According to DD-r2SCANH with spin-orbit coupling, AlAsO4 (I41md) has a theoretical band gap of 4.12 eV.

At the DFT-HSE06 level, CrSeCl (Pmma) shows a theoretical band gap of 0.71 eV.

At the TASK level, LiGaSiTe4 (I-4) shows a theoretical band gap of 2.40 eV.

At the DFT-HSE06 level, Bi2MgTeO6 (R-3) shows a theoretical band gap of 2.11 eV.

According to DFT-PBEsol, Na4AuCd (I422) has a theoretical band gap of 0.00 eV.

According to DFT-r2SCAN, CsAlF4 (P-62m) has a theoretical band gap of 8.08 eV.

At the vdW-DF3-opt2 level, GeH (P63/mmc) shows a theoretical band gap of 0.89 eV.

According to DFT-HSE06, Lu2O2S (P-3m1) has a theoretical band gap of 4.23 eV. In experiments on it, the optical gap is 4.48 eV (at an unstated temperature, by diffuse reflectance, on a powder).

According to r2SCAN+rVV10, Ca2AgPI2 (P63/mmc) has a theoretical band gap of 1.30 eV.

At the HSE06 with spin-orbit coupling level, MoTe4Br (P-1) shows a theoretical band gap of 1.19 eV.

According to r2SCAN+rVV10, AgAu3O6 (I41/a) has a theoretical band gap of 0.22 eV.

At the r2SCAN+rVV10 level, Sc3MgN (Pm-3m) shows a theoretical band gap of 0.00 eV.

According to DFT-HSE06, BaIn2As2 (P63/mmc) has a theoretical band gap of 0.00 eV.

At the DD-r2SCANH with spin-orbit coupling level, BaAg2SiS4 (I222) shows a theoretical band gap of 2.43 eV. Measurements on BaAg2SiS4 (I-42m) find a band gap of 2.32 eV (powder, diffuse reflectance).

At the DFT-HSE06 level, Cu2ZnI6 (P2) shows a theoretical band gap of 0.00 eV.

According to DFT-HSE06, MgInGaS4 (I-4) has a theoretical band gap of 3.35 eV.

According to DFT-PBEsol, CaCuSb2 (P4/nmm) has a theoretical band gap of 0.00 eV.

According to DFT-PBEsol, NaIrH3 (Pm-3m) has a theoretical band gap of 0.00 eV.

According to DFT-HSE06, LiAlAs2O7 (C2) has a theoretical band gap of 5.63 eV.

According to DFT-HSE06, K4NaNb3O10 (Cm) has a theoretical band gap of 4.70 eV.

According to DFT-r2SCAN, PbSn2 (I41/amd) has a theoretical band gap of 0.00 eV.

At the DFT-HSE06 level, ZnPt(CN)4 (I-4m2) shows a theoretical band gap of 3.79 eV.

According to DFT-HSE06, Sr2MgWN4 (I-4) has a theoretical band gap of 3.75 eV.

According to DD-r2SCANH with spin-orbit coupling, KInCl2 (Cmcm) has a theoretical band gap of 2.64 eV.